Task: estimate the r2SCAN result for the (102) face of ordered ZnTe0.75Se0.25 [I-42m].
Answer: adsorption energy of whole CH4 in r2SCAN -0.09 eV

When CaTiO3 (Pnma) is measured, the formation enthalpy is -1660 kJ/mol (298 K).
Task: estimate the r2SCAN result for CaTiO3 [R-3].
Answer: formation energy -3.40 eV/atom

Task: estimate the r2SCAN result for RuMgO4 [Cmmm].
Answer: magnetic moment 0.00 μB/atom

Q: What does a Pourbaix diagram (r2SCAN+D3, with tabulated energies of ions and oxides) give for AlSb (pH: 7)?
A: The driving force to decompose in water at pH 7 and 1.23 V is 6.35 eV per atom, the share of its atoms other than O and H that dissolve or leave as gas at pH 7 and 1.23 V is 0.00 % and the volume of the solids with oxygen that it turns into at pH 7 and 1.23 V, over its own is 1.0.

Task: estimate the r2SCAN result for the (110) face of Nb6GeSb [Pm-3].
Answer: surface energy 2.02 J/m2

Q: What does r2SCAN give for Pt4Sr2Si2As [I-4m2]?
A: The magnetic moment is 0.00 μB/atom.

Task: estimate the r2SCAN result for Al36RhTi36Zr35 [R-3m] (remark: the magnetic order is undecided).
Answer: largest atomic moment 0.14 μB, magnetisation 0.00 T and size of the spin polarisation at Fermi level 0.00 %

Q: What does HSE06 give for Mg3NF3 [Pm-3m]?
A: The calculated least direct gap is 5.41 eV.